According to TASK, Al7P2As3Sb2 (R3m) has a mean electron mass of 0.34 m_e.
According to CHGNet 0.3.0 (machine-learned potential), Cd2SeTe (P-4m2) (-0.75% uniaxial strain along [001]) has a volume of 33.0 Å³/atom.
According to SevenNet-0 (machine-learned potential), orthorhombic Pd2Co5NiGe4 (Fmm2) (remark: without LO-TO splitting) has a top optical phonon of 325 cm-1.
At the DFT (PBEsol) level, monoclinic AgSn2Br5 (C2/c) shows a computed band gap of 1.81 eV.
In experiments on unstrained C (diamond, Fd-3m), the refractive index is 2.42 (at 514.5 nm). At the HSE06+BSE level, cubic diamond (C) (-1.2% uniaxial strain along [111]) shows a refractive index at 589 nm with excitons of 2.499.
According to DFT (PBEsol), tetragonal Nb2Mo5W (I4/mmm) has a longitudinal speed of sound in a polycrystal of 6.089 km/s, a transverse speed of sound in a polycrystal of 3.199 km/s and an elastic Debye temperature of 424.0 K.
At the HISS level, hexagonal Ru2Ni (P-62m) shows a density of states within about 0.2 eV of the Fermi level of 0.819 states/eV per atom.
At the MACE-MPA-0 (machine-learned potential) level, monoclinic K2HOCl (P21/m) (+2% uniaxial strain along [001], other dimensions held) shows an energy relative to the unstrained cell of 1.004 meV/atom and a uniaxial stress, positive in tension of 0.725 GPa.
According to DFT-LDA, trigonal HgAlSBr (P3m1) has a mean electron mass of 0.26 m_e.
At the DFT (PBEsol) level, monoclinic Ta6O (C2/m) (at 10 GPa) shows a lowest optical phonon at the zone centre (negative if imaginary) of 97.03 cm⁻¹.
At the MACE-MPA-0 (machine-learned potential) level, InGaV2As4 (Amm2) shows an energy of formation of 0.02 eV/atom.
At the vdW-DF level, cubic TiRhBi (F-43m) (remark: without LO-TO splitting) shows a top optical phonon of 182 cm-1.
At the MACE-MPA-0 (machine-learned potential) level, orthorhombic NbIr5 (Cmmm) (remark: without LO-TO splitting) shows a top optical phonon of 197 cm-1.
As measured, unstrained CdS (F-43m) has a volume of 24.81 Å³/atom (diffraction). At the DFT-LDA level, cubic CdS (F-43m) (+2% uniaxial strain along [001]) shows a volume of 24.5 Å³/atom.
According to DFT (r2SCAN), trigonal SrZrSO6 (P312) (+2.4% shear strain between [11-20] and [0001]) has a static permittivity of 17.4.
When SrSi2 (SrSi2 type, P4332) is measured, the bulk modulus is 50.3 GPa. According to PET-OMat-S (machine-learned potential), hexagonal SrSi2 (P63/mmc) has a bulk modulus of 52 GPa.
At the DFT (r2SCAN) level, hexagonal Ta2SiC (P63/mmc) (on the lattice of Ta2GaC) shows a density of states within about 0.2 eV of the Fermi level of 0.492 states/eV per atom.
At the DFT (r2SCAN) level, tetragonal Mg3Hg3Zn2O8 (P4mm) shows a density of 8.246 g/cm³, a mean distance to the nearest neighbour of 2.104 Å, a lattice constant a of 3.155 Å, a lattice constant c of 18.89 Å and a mean distance from the Hg site to its 6 nearest neighbours of 2.400 Å.
According to DFT (r2SCAN), MgHgS2 (R3m) (remark: doubtful) has a mean lattice thermal conductivity at 300 K of 3.422 W/(m K) and a lattice thermal conductivity along the c axis at 300 K of 1.623 W/(m K).
At the PET-OMat-S (machine-learned potential) level, Cu3AuAg (C2/c) shows a volume of 14.3 Å³/atom.
According to PET-MAD-S 1.6 (machine-learned potential), tetragonal Hg4SeTe3 (P-4m2) (remark: without LO-TO splitting) has a top optical phonon of 143 cm-1.
At the DFT (PBEsol) level, YGa3N4 (I-42m) (on the lattice of InGa3N4) shows a lowest optical phonon at the zone centre (negative if imaginary) of 165.3 cm⁻¹, a mean electronic relative permittivity of 6.530, a long-wavelength refractive index (mean over directions) of 2.555 and a birefringence (extraordinary less ordinary index) of 0.011.
At the SevenNet-l3i5 (machine-learned potential) level, TiWRuC (P-6m2) shows a volume of 12.7 Å³/atom.
According to hybrid DFT (HSE06), rhombohedral CsKCl2 (R-3m) has a computed band gap of 4.40 eV.
At the WC+SOC level, tetragonal Al3ZnIn2 (P4/mmm) (remark: doubtful) shows a density of states within about 0.2 eV of the Fermi level of 0.400 states/eV per atom.
At the PET-OMAD-S (machine-learned potential) level, cubic Be3ZnSe4 (P-43m) shows a mean lattice thermal conductivity at 300 K of 29.47 W/(m K) and a mean lattice thermal conductivity at 300 K with a single isotope of each element of 33.75 W/(m K).
At the hybrid DFT (HSE06) level, monoclinic RbTlPdF3Br (Pm) shows a volume of 23.9 Å³/atom.
According to DFT (PBEsol), tetragonal NiAlCu2 (I-4m2) has a density of states within about 0.2 eV of the Fermi level of 0.428 states/eV per atom, a mean Fermi velocity of 6.538 10⁵ m/s, a shear modulus (Hill average) of 60.93 GPa, a Young's modulus (Hill average) of 163.3 GPa, an elastic constant C11 of 211.0 GPa and an elastic constant C12 of 140.3 GPa.
According to hybrid DFT (HSE06), CuAu-I-type MnPd (+0.5% biaxial strain in the (001) plane) has a computed band gap of 0.00 eV.
At the DFT (r2SCAN) level, tetragonal NaLiCdTiO4 (I-4) (+3% biaxial strain in the (001) plane) shows a lowest optical phonon at the zone centre (negative if imaginary) of 132.6 cm⁻¹, a mean electronic relative permittivity of 3.402, a long-wavelength refractive index (mean over directions) of 1.844 and a birefringence (extraordinary less ordinary index) of 0.024.
According to DFT (PBEsol), rhombohedral KBrF2 (R-3m) has a hole mass (harmonic mean over directions) of 2.148 m_e, an elastic constant C11 of 24.10 GPa, an elastic constant C12 of 12.26 GPa, an elastic constant C13 of 15.84 GPa and an elastic constant C33 of 33.31 GPa.
According to WC, monoclinic GaAlBNAs2 (Cm) has a volume of 16.0 Å³/atom.